BaAlGeH in P3m1, under an applied pressure of 4 GPa
functional: PET-MAD-S 1.6 (machine-learned potential)
remark: without LO-TO splitting
maximum zone-center phonon frequency (no LO-TO splitting): 1349 cm⁻¹
experiment: BaAlGeH (P3m1) at ambient pressure: highest zone-centre phonon = 1250 cm⁻¹ (powder, infrared and inelastic neutron scattering)

InGaN2 in P-4m2, +1.2% uniaxial strain along [001]
functional: GGA-PBEsol
Voigt–Reuss–Hill shear modulus: 73.33 GPa
VRH Young's modulus: 190.3 GPa
elastic stiffness constant C11: 281.0 GPa
elastic stiffness constant C12: 58.06 GPa
elastic stiffness constant C13: 127.2 GPa

W2N in I4_1/amd
functional: GGA-PBE
electronic density of states near the Fermi level (within about 0.2 eV): 0.568 states/eV per atom

antiperovskite Ti3InC
functional: PET-OMAD-S (machine-learned potential)
atomic volume: 14.8 Å³ per atom

RhAl in P63/mmc
functional: GGA-PBEsol
phonon-limited in-plane resistivity ρab at room temperature: 11.00 micro-ohm cm
c-axis ρe-ph at room temperature: 6.608 micro-ohm cm
electron-phonon coupling strength λ: 0.318
300 K electron mean free path: 9.268 nm

ZnIn2 in Fm-3m
functional: PET-OMat-S (machine-learned potential)
remark: without LO-TO splitting
maximum zone-center phonon frequency (no LO-TO splitting): 115 cm⁻¹

zinc-blende CdS in F-43m
functional: GGA-PBEsol
remark: doubtful
directionally averaged lattice thermal conductivity κL at room temperature: 15.64 W m⁻¹ K⁻¹
experiment: CdS (P63mc): thermal conductivity = 0.16 W/(cm K) (283 K)

C15 ZrW2, -1% (110) biaxial strain
functional: EAM (force field)
strain energy per atom: 4.419 meV atom⁻¹
avg. in-plane stress (+ = tension): -3.864 GPa

stishovite (SiO2) in P42/mnm, at 5 GPa
functional: TASK
calculated min. direct gap: 8.050 eV
experiment: SiO2 (P42/mnm) at ambient pressure: optical gap = 8.75 eV (single crystal, 290 K, optical absorption threshold)

willemite-II Si3N4
functional: PET-OMat-S (machine-learned potential)
E_f: -1.07 eV/atom
experiment: Si3N4 (P63): formation enthalpy = -828 kJ/mol (powder, 298.15 K, fluorine combustion calorimetry)

InScN2 in P3m1
functional: PET-MAD-S 1.6 (machine-learned potential)
E_f: -1.02 eV/atom

LaYO3 in P3m1, at 1.5 GPa
functional: PBE0
calculated band gap: 6.35 eV

ZrSiC2 in P3m1
functional: PET-OMAD-S (machine-learned potential)
elastic stiffness constant C44: 30.99 GPa
ν_VRH: 0.348
polycrystalline longitudinal sound velocity: 7.126 km/s
polycrystalline shear wave velocity: 3.444 km/s
θD from elastic constants: 487.4 K

Ca2NCl in R-3m, on the lattice of Sr2NCl
functional: GGA-PBEsol
average nearest-neighbor distance: 2.697 Å
⟨dNN⟩ (Ca site, 3-fold coordination): 2.542 Å

BeZn2S3 in P3m1
functional: GGA-PBEsol
orientationally averaged refractive index in the long-wavelength limit: 2.411
double refraction (ne − no): 0.024

TiPt2Al in P4mm
functional: GGA-PBEsol
elastic stiffness constant C13: 131.1 GPa
elastic stiffness constant C33: 313.6 GPa
elastic stiffness constant C44: 71.05 GPa
unscreened plasma energy averaged over polarisation directions: 3.295 eV
in-plane Drude plasma frequency: 2.854 eV
c-axis Drude plasma frequency: 4.034 eV

CdZnS2 in P-4m2
functional: r²SCAN
hole effective mass mh* harmonically averaged over directions: 0.373 m_e

AlBN2 in R3m, +3% (0001) biaxial strain
functional: PBEsol on HSE06 bands + spin-orbit coupling
electron mobility averaged over all directions at room temperature: 138.8 cm²/(V s)
mean electron mobility in the plane of strain at room temperature: 120.6 cm²/(V s)
300 K electron mobility, perpendicular to the plane of strain: 175.3 cm²/(V s)

Hf2TiC2N in P-3m1
functional: SevenNet-l3i5 (machine-learned potential)
Voigt–Reuss–Hill shear modulus: 148.9 GPa
VRH Young's modulus: 369.0 GPa
elastic stiffness constant C11: 427.8 GPa
elastic stiffness constant C12: 142.0 GPa
elastic stiffness constant C13: 138.1 GPa
elastic stiffness constant C33: 432.1 GPa

KI in Fm-3m
functional: GGA-PBEsol
atomic volume: 42.6 Å³ per atom
experiment: volume = 43.78 Å³/atom (diffraction)

NiAs-type NiS, under an applied pressure of 5 GPa
functional: r²SCAN
electronic density of states near the Fermi level (within about 0.2 eV): 0.607 states/eV per atom
average vF: 3.589 10⁵ m/s
unscreened plasma energy averaged over polarisation directions: 4.530 eV
in-plane Drude plasma frequency: 3.858 eV
c-axis Drude plasma frequency: 5.638 eV
ρ0λ averaged over transport directions: 11.27 10⁻¹⁶ Ω m²

rock-salt BaS in Fm-3m
functional: GGA-PBEsol
a-axis length: 6.349 Å
D_calc: 4.396 g/cm3
average nearest-neighbor distance: 3.175 Å
shortest Ba–X distance (X in the first shell): 3.175 Å
longest Ba bond length in the first coordination shell: 3.175 Å
experiment: a = 6.35 Å (rock salt, 298 K), density = 4.3 g/cm³ (cubic, 293 K)

tetragonal CaC2, [110] axis strained by +3%, remaining dimensions unchanged
functional: PBE0@PBE
calculated band gap: 3.49 eV

zircon-type YAsO4
functional: GGA-PBE
atomic volume: 13.5 Å³ per atom
experiment: volume = 12.40 Å³/atom (diffraction)